DFT results

Within HSE12, Ga2AlP2As (Imm2) (+3% biaxial strain in the (010) plane) is found to have a theoretical bandgap of 2.24 eV.

AlB2As2Sb (P3m1, No. 156) was studied in HISS, where its V/N equals 17.9 Å³ per atom.

Ti6Ga2P (P-62m, No. 189) was studied in HISS, where its average DOS within approximately ±0.2 eV of the Fermi level equals 0.533 states/eV per atom.

Within r2SCAN meta-GGA, Ta2Mn2Ir3Rh (Fmmm, No. 69) (remark: doubtful: it relaxed to a cell whose proportions differ from the given one's by over 8%) is found to have an E_f of -0.58 eV atom⁻¹.

Ag3TaSSe3 (R3m, No. 160) was studied in BLYP (remark: doubtful: it includes the strain energy of another functional's geometry), where its E_f equals -0.51 eV atom⁻¹.

Mg3VRh4 (P4/mmm, No. 123) was studied in MACE-MPA-0 (machine-learned potential), where its E_f equals -0.51 eV atom⁻¹.

Within HSE06+D3(BJ), NbZr2S3Te3 (Cm, No. 8) is found to have an E_f of -1.21 eV atom⁻¹.

SrAlSi2 (P-3m1, No. 164) was studied in HISS, where its theoretical bandgap equals 0.00 eV.

Within DFT (PBEsol), AlIn3P2AsSb (P1, No. 1) is found to have a Vickers hardness HV from an empirical formula of 4.516 GPa, a polycrystalline longitudinal sound velocity of 4.533 km/s, an aggregate shear-wave velocity VS of 2.471 km/s and a Debye temperature from elastic wave velocities of 274.5 K.

delafossite PdCoO2 ((0001) in-plane biaxial strain of +2.4%) was studied in HSE06 hybrid DFT (remark: without LO-TO splitting), where its ω_max(Γ) equals 741 cm⁻¹. When unstrained PdCoO2 (delafossite, R-3m) is measured, the highest zone-centre phonon is 730 cm⁻¹ (single crystal).

Within DFT (PBEsol), TaWNb2C4 (Pmm2, No. 25) (cell parameters taken from TaWMo2C4) is found to have an intrinsic resistivity at 300 K of 36.7 uOhm cm.

Ca3Ag2Ga (P4/mmm) was studied in r2SCAN meta-GGA, where its V/N equals 24.8 Å³ per atom.